DFT results

Compound; Space group; Case; Functional; Remark; Result; experiment
In4S2Se3Te; Pm; -; HLE17; -; "lowest photon energy hν with α ≥ 10 μm⁻¹ 2.161 eV; power reflection coefficient at 589 nm 29.41 %; n(589 nm) 3.310; imaginary part of the refractive index at 589 nm 0.425; n(193 nm) 1.952; imaginary part of the refractive index at 193 nm 1.676"; -
CO2; Pa-3; -; DFT-LDA; -; electron effective mass m* 0.77 m₀; -
Mn2Au3; I4/mmm; +2% biaxial strain in the (001) plane; rSCAN; -; net spin moment 1.71 μ_B/atom; -
Cs2BaZn2Te4; C2/m; -; BEEF-vdW; -; softest optical mode frequency at q = 0 (negative if unstable) 35.36 1/cm; -
nitrogen; C222_1; at 1 GPa; M06-SX; -; computed band gap 9.99 eV; N2 (Pa-3): optical gap 8.5 eV (film, 6 K, VUV absorption)
WRu2Pt; Amm2; -3% biaxial strain in the (001) plane; revTPSS; -; "density of electronic states g(E) within roughly 0.2 eV on either side of the Fermi level 0.707 states/eV per atom; E_strain 44.62 meV/atom; mean in-plane normal stress in the tension-positive convention -17.69 GPa"; -
HfTi2Cr2N5; R3m; R3m order with 10% unlike pairs; hybrid DFT (HSE06); not the ground state; computed band gap 0.00 eV; -
KHgN3O6; R3; -; hybrid DFT (HSE06); -; volume 15.0 Å3/atom; -
C2N2O6S2; C2/c; -; rVV10; -; volume 12.9 Å3/atom; -
HfTiSnS6; R-3; R-3 order with 0% unlike pairs; M11; -; computed band gap 6.22 eV; -
V3GeC; Cmcm; -; DFT (r2SCAN); -; volume 11.9 Å3/atom; -
Hf3RhNi2Al3; P-62m; -; MACE-MPA-0 (machine-learned potential); -; B0 153 GPa; -